DFT (PBE) predicts that NiAs-type chromium antimonide (#194) (remark: doubtful: a reported test of magnetic order or of stability may not show what is said of it) has a formation energy of 0.1 eV per atom. As measured, it has a formation enthalpy of -5.999 kJ/mol (powder, 298 K, high-temperature direct synthesis calorimetry).

DFT (PBEsol) predicts that ZrTaSiGe (#25) has a formation energy of -0.4 eV per atom.